{"formula": "sodium bismuth disulfide(11-20) surface", "sg": "R-3m", "case": "8.0 Å thick layer", "xc": "HSE06", "computed smallest direct gap [eV]": 2.704, "measured": "NaBiS2 (alloy, Fm-3m): band gap = 1.4 eV (nanostructure, optical absorption)"}
{"formula": "ordered Ge0.5Si0.5O2", "sg": "C2221", "xc": "PW91", "computed smallest direct gap [eV]": 4.504}
{"formula": "LaOI", "sg": "P4/nmm", "case": "sheet, 2 layers", "xc": "HSE06@PBE", "computed smallest direct gap [eV]": 5.267, "measured": "bulk LaOI (P4/nmm): band gap = 4.82 eV (powder, diffuse reflectance)"}
{"formula": "hafnium dioxide", "case": "(100)-oriented film, ca. 12 Å thick, outermost oxygen exchanged for sulfur", "xc": "HSE06@PBE", "computed smallest direct gap [eV]": 2.730}
{"formula": "Sb2 Se1 Te2", "sg": "R-3m", "case": "freestanding sheet, 3 ML", "xc": "HSEsol", "computed smallest direct gap [eV]": 0.581, "measured": "bulk Sb2 Se1 Te2 (alloy, R-3m): band gap = 0.42 eV (98 K, FTIR)"}
{"formula": "hafnium orthosilicate(010) surface", "sg": "Cmmm", "case": "13.0 Å thick layer", "xc": "HSE06@PBE", "computed smallest direct gap [eV]": 3.487}
{"formula": "Bi1 Sb3 Te6", "sg": "Cm", "case": "freestanding sheet, 2 ML", "xc": "PBEsol+D3", "computed smallest direct gap [eV]": 0.480, "measured": "bulk Bi1 Sb3 Te6 (alloy, R-3m): band gap = 0.17 eV (FTIR absorption edge)"}
{"formula": "Hf2 S3 Se3 Zr1", "sg": "Cm", "case": "freestanding sheet, 3 ML", "xc": "r²SCAN", "computed smallest direct gap [eV]": 0.979}
{"formula": "ordered AlP0.5Sb0.5", "sg": "R3m", "xc": "HSE06@PBE", "computed smallest direct gap [eV]": 0.947}
{"formula": "CuPt-ordered In0.5Al0.5P", "xc": "PBE", "computed smallest direct gap [eV]": 1.436, "measured": "In0.5Al0.5P (alloy, F-43m): smallest direct gap = 2.61 eV (film, 6e+17 carriers per cm³, p-type cladding layer in laser structure, photoreflectance)"}
{"formula": "zinc tin trioxide(001) surface", "sg": "C2/m", "case": "11.8 Å thick layer", "xc": "PBE", "computed smallest direct gap [eV]": 1.374, "measured": "bulk ZnSnO3 (R-3): band gap = 3.7 eV (powder, optical absorption)"}
{"formula": "Bi1 Sb1 Se2 Te1", "sg": "R3m", "xc": "r²SCAN+D4", "computed smallest direct gap [eV]": 0.555, "measured": "Bi1 Sb1 Se2 Te1 (tetradymite solid solution, R-3m): band gap = 0.3 eV (77 K, scanning tunneling spectroscopy)"}
{"formula": "Al2 As3 Ga1", "case": "(010)-oriented film, film thickness ~12 Å, {110}-oriented with respect to the parent cubic axes, P in place of the outermost As", "xc": "PBE", "computed smallest direct gap [eV]": 1.476}
{"formula": "Cs1 Cu2 O4 Rb1(010) surface", "sg": "Amm2", "case": "7.6 Å thick layer", "xc": "rSCAN", "computed smallest direct gap [eV]": 0.969}
{"formula": "rock-salt gallium(III) nitride(001) surface", "case": "12.7 Å thick layer", "xc": "HSE06@PBE", "computed smallest direct gap [eV]": 2.743, "measured": "bulk GaN (hexagonal, P63mc): band gap = 3.5 eV (0 K)"}
{"formula": "indium(II) telluride(110) surface", "sg": "C2/m", "case": "8.3 Å thick layer", "xc": "PBEsol", "computed smallest direct gap [eV]": 0.805, "measured": "bulk InTe (I4/mcm): band gap = 0.22 eV (polycrystal, optical absorption)"}
{"formula": "ZB gallium(III) arsenide", "xc": "WC", "remark": "doubtful: the gap is so narrow that the bands may be crossed or inverted", "computed smallest direct gap [eV]": 0.085, "measured": "band gap = 1.42 eV (zincblende, 300 K, spectroscopic ellipsometry)"}
{"formula": "Pb4GeSeTe4", "sg": "R3m", "case": "(11-20) surface, 6.6 Å film", "xc": "PBEsol", "computed smallest direct gap [eV]": 0.533}
{"formula": "Pb4 Se1 Sn1 Te4", "sg": "Imm2", "xc": "PBE", "computed smallest direct gap [eV]": 0.449}
{"formula": "Al1 Ga1 N3 Sc1(010) surface", "sg": "Imm2", "case": "8.8 Å thick layer", "xc": "optB88-vdW", "computed smallest direct gap [eV]": 1.964}
{"formula": "M'-yttrium orthotantalate(010) surface", "case": "5.5 Å thick layer", "xc": "PBE0@PBE", "computed smallest direct gap [eV]": 7.317, "measured": "bulk YTaO4 (C2/c): band gap = 5.0 eV (transmittance)"}
{"formula": "Al1 Ga2 N3", "sg": "Fmm2", "case": "freestanding sheet, 3 ML", "xc": "rVV10", "computed smallest direct gap [eV]": 1.743, "measured": "Al1 Ga2 N3 (alloy, P63mc): band gap = 4.09 eV (film, photoluminescence peak)"}
{"formula": "Ge1 Sb2 Se1 Te3", "sg": "R3m", "case": "freestanding sheet, 1 monolayer", "xc": "rev-vdW-DF2", "computed smallest direct gap [eV]": 0.429}
{"formula": "Hf1 O8 Sn3(010) surface", "sg": "Cmmm", "case": "10.3 Å thick layer", "xc": "HSE06@PBE", "computed smallest direct gap [eV]": 2.813}